LDA predicts that CsN2 in I4/mmm, tetragonal (using the CsO2 cell parameters) has a mean density of states in a window of roughly ±0.2 eV centred on EF of 0.514 states/eV per atom and a Fermi velocity averaged over the Fermi surface of 4.653 10⁵ m/s.

PBEsol predicts that FePd in P-6m2 has a min. optical phonon freq. at Γ (imag. as negative) of 125.1 cm-1.

PBE gives BiRuO3 in R3c (remark: doubtful: it includes the strain energy of another functional's geometry) an enthalpy of formation of -0.78 eV per atom.

vdW-DF-C09 predicts that TiNbPb2O6 in R3m, rhombohedral (remark: doubtful: it includes the strain energy of another functional's geometry) has an enthalpy of formation of -2.54 eV per atom.

PET-MAD-S 1.6 (machine-learned potential) predicts that ScNa3I6 in Fm-3m, cubic (under an applied pressure of 4.5 GPa) has a volume of 34.4 Å³/atom.

PET-OMat-S (machine-learned potential) gives AlGaO3 in R3, rhombohedral (+3% isotropic strain within the (0001) plane) a volume of 10.4 Å³/atom.

rigid-ion Morse (force field) gives cubic barium titanate (+2.25% [001]/[110] shear strain) an E_strain of 2.644 meV per atom and a shear stress component of 2.937 GPa.

r2SCAN gives stannite Cu2CdSnS4 in I-42m (+2.4% biaxial strain in the (001) plane) an E_strain of 5.227 meV per atom and a half-trace of the in-plane stress tensor (compression negative) of 1.689 GPa.

LDA predicts that FeNiB2 in Pmc21 (+0.8% uniaxial strain along [010]) (remark: doubtful) has a mean density of states in a window of roughly ±0.2 eV centred on EF of 0.234 states/eV per atom.

PET-MAD-S 1.6 (machine-learned potential) gives NbHfY2 in Pmm2, orthorhombic an enthalpy of formation of 0.27 eV per atom.

PBE predicts that SnSb (tin antimonide) in Pmna, orthorhombic (-1% isotropic strain within the (001) plane) has a volume of 29.4 Å³/atom. Experiment gives unstrained SnSb (Fm-3m) a volume of 28.79 Å³/atom (diffraction).

PBE+D3(BJ) gives pyrite-type ruthenium diselenide a νH of 0.231, a longitudinal sound speed in the polycrystalline material of 5.910 km/s, a speed of sound (shear waves, polycrystal) of 3.494 km/s and a Debye temperature from elastic constants of 444.5 K.

PBEsol gives ScTlTe2 in P4/mmm, tetragonal a Fermi velocity averaged over the Fermi surface of 3.764 10⁵ m/s, a second-order elastic constant C11 of 56.42 GPa, a second-order elastic constant C12 of 64.22 GPa, a second-order elastic constant C13 of 32.74 GPa, a second-order elastic constant C33 of 97.98 GPa and a second-order elastic constant C44 of -4.35 GPa.

CHGNet 0.3.0 (machine-learned potential) gives Ta3VN4O4 in Cm a min. optical phonon freq. at Γ (imag. as negative) of -50.74 cm-1.

PBE predicts that SiC in P-6m2 has a volume of 9.1 Å³/atom. Experiment gives SiC (R3m) a volume of 10.36 Å³/atom (diffraction).

PBEsol gives a sheet of Cr2IBr5 (+2% biaxial strain in its plane) a ⟨dNN⟩ of 2.515 Å, a thickness between the outermost atoms of 2.998 Å, a smallest first-neighbour distance of chromium of 2.488 Å and a maximum distance from Cr to its first-shell neighbors of 2.680 Å.

LDA predicts that a nanosheet of ScGeSbTe4 has a calculated smallest valence-to-conduction band gap at the same k-point of 0.348 eV.

WC gives NbTa3O10 in Amm2, orthorhombic (-3.6% isotropic strain within the (001) plane) a calculated VBM–CBM gap of 3.02 eV.

PBE predicts that cubic CsPbCl3 in Pm-3m has a hole conductivity effective mass (directional harmonic mean) of 0.217 mₑ.

PBEsol predicts that PbCaF4 in R-3m has an electron effective mass of 0.58 mₑ.

PBEsol predicts that InMn2CuTe4 in I-42m, tetragonal (remark: doubtful: it includes the strain energy of another functional's geometry) has an enthalpy of formation of -0.02 eV per atom.

PBE gives LaNbO4 (lanthanum niobate) in P-4m2, tetragonal (using the YNbO4 cell parameters) a min. optical phonon freq. at Γ (imag. as negative) of -232.2 cm-1.

PBE predicts that marcasite-type iron diselenide in Pnnm, orthorhombic (+1% isotropic strain within the (010) plane) has an E_strain of 2.846 meV per atom and a half-trace of the in-plane stress tensor (compression negative) of 2.817 GPa.

PBE predicts that Ti2KCP in P4mm, tetragonal (-1.5% isotropic strain within the (110) plane) (remark: doubtful) has a mean density of states in a window of roughly ±0.2 eV centred on EF of 0.311 states/eV per atom.

HSE06@PBE gives PbCdSe2 in R3m a calculated smallest valence-to-conduction band gap at the same k-point of 2.193 eV.

vdW-DF2 predicts that PtTiTe4 in P2/m, monoclinic (remark: doubtful: it includes the strain energy of another functional's geometry) has an enthalpy of formation of -0.24 eV per atom.

PW91 gives PbAl2SrO6 in P4/mmm, tetragonal (under an applied pressure of 12 GPa) a mean density of states in a window of roughly ±0.2 eV centred on EF of 0.534 states/eV per atom.

PET-OMAD-S (machine-learned potential) gives AgIn2Au3 in C2/m, monoclinic (remark: doubtful: it relaxed to a cell whose proportions differ from the given one's by over 8%) an enthalpy of formation of -0.06 eV per atom.

HSE06 predicts that TiSc2PbO6 in R32, rhombohedral has a calculated VBM–CBM gap of 2.55 eV.

PBE predicts that Ba4GaTaO8 in C2/m has a lattice parameter a of 14.06 Å, a unit cell dimension b of 4.091 Å, a lattice parameter c of 8.316 Å, a mass per unit volume of 6.745 g/cm3, a ⟨dNN⟩ of 2.230 Å and a β (conventional cell) of 107.2 °.

PBEsol predicts that RuScLa2O6 in P4/mmm, tetragonal (under an applied pressure of 6 GPa) has a mean density of states in a window of roughly ±0.2 eV centred on EF of 0.341 states/eV per atom and a spin polarization P close to the Fermi level of -16.34 %.

r2SCAN predicts that MgZn7 in P-6m2, hexagonal has a volume of 14.8 Å³/atom.